[hybrid DFT (HSE06)] NaAlSnSe4 (I-4): highest Γ-point phonon frequency without LO–TO splitting (HSE06) = 379 cm-1, HSE06 differential Raman cross section per unit volume of the most intense peak above 50 cm⁻¹ = 942.1 10⁻⁹ per cm and steradian, total Raman scattering efficiency above 50 cm⁻¹ (HSE06, LO modes excluded) = 3714.0 10⁻⁹ per cm and steradian, strongest-peak-to-total Raman area ratio A_peak/A_total (HSE06) = 25 %, dominant Raman peak frequency from the HSE06 hybrid functional = 159 cm-1
[hybrid DFT (HSE06)] Rb2AgScCl6 (Fm-3m): highest Γ-point phonon frequency without LO–TO splitting (HSE06) = 302 cm-1
[hybrid DFT (HSE06)] CoCrO4 (No. 63): highest Γ-point phonon frequency without LO–TO splitting (HSE06) = 1024 cm-1, HSE06 differential Raman cross section per unit volume of the most intense peak above 50 cm⁻¹ = 1289.9 10⁻⁹ per cm and steradian, total Raman scattering efficiency above 50 cm⁻¹ (HSE06, LO modes excluded) = 4048.6 10⁻⁹ per cm and steradian, strongest-peak-to-total Raman area ratio A_peak/A_total (HSE06) = 32 %
[HSE06+D3] β-Be(OH)2: highest Γ-point phonon frequency without LO–TO splitting (HSE06) = 3601 cm-1, fraction of the total IR intensity in the strongest line (HSE06) = 20 %, maximum IR mode intensity calculated with HSE06 = 826 km/mol per formula unit, HSE06 total integrated infrared absorption intensity per unit volume = 118.17 km/mol per Å³, HSE06 frequency of the most intense IR mode = 3542 cm-1
[hybrid DFT (HSE06)] rock-salt BaTe (Fm-3m): highest Γ-point phonon frequency without LO–TO splitting (HSE06) = 92 cm-1, maximum IR mode intensity calculated with HSE06 = 281 km/mol per formula unit, HSE06 total integrated infrared absorption intensity per unit volume = 3.21 km/mol per Å³, fraction of the total IR intensity in the strongest line (HSE06) = 100 %, HSE06 frequency of the most intense IR mode = 92 cm-1
[hybrid DFT (HSE06)] CuGaGeS4 (No. 82): highest Γ-point phonon frequency without LO–TO splitting (HSE06) = 409 cm-1, maximum IR mode intensity calculated with HSE06 = 633 km/mol per formula unit, HSE06 total integrated infrared absorption intensity per unit volume = 12.57 km/mol per Å³, fraction of the total IR intensity in the strongest line (HSE06) = 35 %
[HSE06+D3] ZnSe (P6222): highest Γ-point phonon frequency without LO–TO splitting (HSE06) = 249 cm-1, HSE06 differential Raman cross section per unit volume of the most intense peak above 50 cm⁻¹ = 363.9 10⁻⁹ per cm and steradian, strongest-peak-to-total Raman area ratio A_peak/A_total (HSE06) = 44 %, total Raman scattering efficiency above 50 cm⁻¹ (HSE06, LO modes excluded) = 832.0 10⁻⁹ per cm and steradian [observed: ZnSe (zinc blende, F-43m): highest zone-centre phonon = 205 cm⁻¹ (powder, 300 K, Raman scattering)]
[hybrid DFT (HSE06)] Zn2Ti3O8 (P4332): highest Γ-point phonon frequency without LO–TO splitting (HSE06) = 756 cm-1, maximum IR mode intensity calculated with HSE06 = 3870 km/mol per formula unit, HSE06 total integrated infrared absorption intensity per unit volume = 105.08 km/mol per Å³, fraction of the total IR intensity in the strongest line (HSE06) = 25 %